Simulation summary

cubic KZnF$_{3}$ by DFT-HSE06 => ε$_{∞}$ 2.19, real part of the refractive index 1.48, birefringence δ 0.000, reflectance in the transparent region below the gap 0.037, clamped-ion polarisability 4.48 Å³ per formula unit [measured: electronic permittivity = 2.17 (single crystal, infrared reflectivity at room temperature), refractive index = 1.53 (at 589 nm)]
pyrochlore Lu$_{2}$Sn$_{2}$O$_{7}$ by DFT-r2SCAN => ε$_{∞}$ 4.07, ε$_{ionic}$ 16.8, real part of the refractive index 2.02, birefringence δ 0.000, reflectance in the transparent region below the gap 0.114, clamped-ion polarisability 16.5 Å³ per formula unit
BaLaGa$_{3}$O$_{7}$ [Cmm2, orthorhombic] by DFT-r2SCAN => ε$_{∞}$ 3.46, ε$_{ionic}$ 8.24, real part of the refractive index 1.86, birefringence δ 0.032, reflectance in the transparent region below the gap 0.091, clamped-ion polarisability 19.5 Å³ per formula unit
MgHg2Se2S [Cmc21] by DFT-HSE06 => ε$_{∞}$ 6.59, real part of the refractive index 2.57, birefringence δ 0.015, reflectance in the transparent region below the gap 0.193, clamped-ion polarisability 24.9 Å³ per formula unit
bandylite (Cu[B(OH)$_{4}$]Cl) by DFT-HSE06 => ε$_{∞}$ 2.74, real part of the refractive index 1.66, birefringence δ 0.072, reflectance in the transparent region below the gap 0.061, clamped-ion polarisability 9.36 Å³ per formula unit [measured: refractive index = 1.692 (bandylite, at 589 nm, single listed value)]
YScWO6 [P-31c] by DFT-r2SCAN => ε$_{∞}$ 4.48, ε$_{ionic}$ 23.7, real part of the refractive index 2.12, birefringence δ 0.187, reflectance in the transparent region below the gap 0.128, clamped-ion polarisability 14.7 Å³ per formula unit
higher manganese silicide Mn$_{4}$Si$_{7}$ by DFT-HSE06 => ε$_{∞}$ 26.6, real part of the refractive index 5.16, birefringence δ 0.338, reflectance in the transparent region below the gap 0.456, clamped-ion polarisability 27.4 Å³ per formula unit
LaVF5 [C2/c] by r2SCAN+U and HSE06 => ε$_{∞}$ 2.20, ε$_{ionic}$ 4.30, real part of the refractive index 1.48, birefringence δ 0.038, reflectance in the transparent region below the gap 0.038, clamped-ion polarisability 8.06 Å³ per formula unit
NaScP2O7 [P21/c] by DFT-HSE06 => ε$_{∞}$ 2.57, real part of the refractive index 1.60, birefringence δ 0.014, reflectance in the transparent region below the gap 0.054, clamped-ion polarisability 11.6 Å³ per formula unit
KBaAsO$_{4}$ [Pnma, orthorhombic] by DFT-r2SCAN (remark: has imaginary modes) => ε$_{∞}$ 2.89, ε$_{ionic}$ 8.56, real part of the refractive index 1.70, birefringence δ 0.009, reflectance in the transparent region below the gap 0.067, clamped-ion polarisability 10.9 Å³ per formula unit
LuTiO$_{3}$ perovskite by r2SCAN+U and HSE06 => ε$_{∞}$ 4.80, ε$_{ionic}$ 15.0, real part of the refractive index 2.19, birefringence δ 0.084, reflectance in the transparent region below the gap 0.139, clamped-ion polarisability 7.53 Å³ per formula unit
Ca2ScAlSe5 [Cmc21] by DFT-r2SCAN => ε$_{∞}$ 6.29, ε$_{ionic}$ 10.9, real part of the refractive index 2.51, birefringence δ 0.067, reflectance in the transparent region below the gap 0.185, clamped-ion polarisability 33.2 Å³ per formula unit
ZnInGaTe$_{2}$Se$_{2}$ [P1, triclinic] by DFT-HSE06 => ε$_{∞}$ 7.39, real part of the refractive index 2.72, birefringence δ 0.082, reflectance in the transparent region below the gap 0.214, clamped-ion polarisability 32.7 Å³ per formula unit
Sr$_{3}$O$_{2}$(PO$_{4}$) [Cmc2$_{1}$, orthorhombic] by r2SCAN and HSE06 => ε$_{∞}$ 4.64, ε$_{ionic}$ 5.50, real part of the refractive index 2.15, birefringence δ 1.297, reflectance in the transparent region below the gap 0.134, clamped-ion polarisability 21.0 Å³ per formula unit
Ca4BiAsO [I4mm] by DFT-r2SCAN => ε$_{∞}$ 7.69, ε$_{ionic}$ 10.9, real part of the refractive index 2.77, birefringence δ 0.093, reflectance in the transparent region below the gap 0.221, clamped-ion polarisability 28.7 Å³ per formula unit
Cs$_{3}$Cr$_{2}$I$_{9}$ [P6$_{3}$/mmc, hexagonal] by DFT-HSE06 => ε$_{∞}$ 4.20, real part of the refractive index 2.05, birefringence δ 0.046, reflectance in the transparent region below the gap 0.118, clamped-ion polarisability 69.3 Å³ per formula unit
Cs$_{2}$WSe$_{4}$ [Pnma, orthorhombic] by DFT-HSE06 => ε$_{∞}$ 4.31, real part of the refractive index 2.08, birefringence δ 0.054, reflectance in the transparent region below the gap 0.122, clamped-ion polarisability 31.6 Å³ per formula unit
Cs3Sb2Br9 [P-3m1] by DFT-HSE06 => ε$_{∞}$ 4.17, real part of the refractive index 2.04, birefringence δ 0.013, reflectance in the transparent region below the gap 0.117, clamped-ion polarisability 62.9 Å³ per formula unit
Sr$_{2}$VWO$_{6}$ [C2/m, monoclinic] by r2SCAN+U and HSE06 => ε$_{∞}$ 7.71, ε$_{ionic}$ 16.0, real part of the refractive index 2.78, birefringence δ 1.143, reflectance in the transparent region below the gap 0.221, clamped-ion polarisability 20.3 Å³ per formula unit
Hg$_{2}$CdO$_{2}$(SeO$_{4}$) [P$\bar{1}$, triclinic] by DFT-HSE06 => ε$_{∞}$ 3.62, real part of the refractive index 1.90, birefringence δ 0.244, reflectance in the transparent region below the gap 0.097, clamped-ion polarisability 17.3 Å³ per formula unit
Rb$_{2}$SbF$_{5}$ [Cmcm, orthorhombic] by DFT-HSE06 => ε$_{∞}$ 2.28, real part of the refractive index 1.51, birefringence δ 0.050, reflectance in the transparent region below the gap 0.041, clamped-ion polarisability 10.6 Å³ per formula unit
AsTeSe$_{2}$ [P1, triclinic] by r2SCAN and r2SCAN+rVV10 => ε$_{∞}$ 8.11, ε$_{ionic}$ 1.18, real part of the refractive index 2.85, birefringence δ 0.567, reflectance in the transparent region below the gap 0.231, clamped-ion polarisability 21.4 Å³ per formula unit
orthorhombic Sr2MgBiP [Cmc21, no. 36] by r2SCAN and r2SCAN+rVV10 => ε$_{∞}$ 8.52, ε$_{ionic}$ 8.05, real part of the refractive index 2.92, birefringence δ 0.115, reflectance in the transparent region below the gap 0.240, clamped-ion polarisability 25.8 Å³ per formula unit
LiUN$_{2}$ [I4$_{1}$/amd, tetragonal] by r2SCAN and HSE06 => ε$_{∞}$ 7.62, ε$_{ionic}$ 19.0, real part of the refractive index 2.76, birefringence δ 0.029, reflectance in the transparent region below the gap 0.219, clamped-ion polarisability 8.78 Å³ per formula unit
Ca2BN2Cl [Pnma] by DFT-HSE06 => ε$_{∞}$ 3.38, real part of the refractive index 1.84, birefringence δ 0.138, reflectance in the transparent region below the gap 0.087, clamped-ion polarisability 10.7 Å³ per formula unit
Sr$_{3}$As$_{2}$ [Pnma, orthorhombic] by r2SCAN and r2SCAN+rVV10 => ε$_{∞}$ 7.61, ε$_{ionic}$ 8.92, real part of the refractive index 2.76, birefringence δ 0.043, reflectance in the transparent region below the gap 0.219, clamped-ion polarisability 26.0 Å³ per formula unit
Ce(SO4)2·4H2O [Fddd] by r2SCAN and r2SCAN+rVV10 => ε$_{∞}$ 3.59, ε$_{ionic}$ 7.37, real part of the refractive index 1.89, birefringence δ 0.293, reflectance in the transparent region below the gap 0.095, clamped-ion polarisability 24.8 Å³ per formula unit [measured: Ce(SO4)2(H2O)4 (phase not stated): refractive index = 1.799 (single crystal, greatest principal value, orange form)]
AgScSnS3 [Cmcm] by DFT-r2SCAN (remark: has imaginary modes) => ε$_{∞}$ 9.84, real part of the refractive index 3.14, birefringence δ 0.076, reflectance in the transparent region below the gap 0.267, clamped-ion polarisability 24.1 Å³ per formula unit, highest longitudinal-optic (LO) polar mode frequency 354 1/cm
BiI$_{3}$ [P$\bar{3}$1m, trigonal] by DFT-HSE06 => ε$_{∞}$ 5.98, real part of the refractive index 2.45, birefringence δ 0.334, reflectance in the transparent region below the gap 0.176, clamped-ion polarisability 25.6 Å³ per formula unit [measured: BiI3 (R-3): electronic permittivity = 6.4 (along c), refractive index = 3.13 (single crystal, at 1000 nm), size of the birefringence = 0.22 (single crystal, at 1200 nm, 295 K, uniaxial negative)]
Ba$_{2}$YBiO$_{6}$ [R$\bar{3}$, rhombohedral] by DFT-HSE06 => ε$_{∞}$ 4.11, real part of the refractive index 2.03, birefringence δ 0.015, reflectance in the transparent region below the gap 0.115, clamped-ion polarisability 19.3 Å³ per formula unit
Na$_{2}$Cu$_{3}$Ge$_{4}$O$_{12}$ [P$\bar{1}$, triclinic] by DFT-HSE06 => ε$_{∞}$ 3.24, real part of the refractive index 1.80, birefringence δ 0.143, reflectance in the transparent region below the gap 0.082, clamped-ion polarisability 26.3 Å³ per formula unit
K$_{2}$Ca$_{4}$USi$_{4}$O$_{16}$ [P$\bar{1}$, triclinic] by DFT-HSE06 => ε$_{∞}$ 2.73, real part of the refractive index 1.65, birefringence δ 0.042, reflectance in the transparent region below the gap 0.060, clamped-ion polarisability 34.1 Å³ per formula unit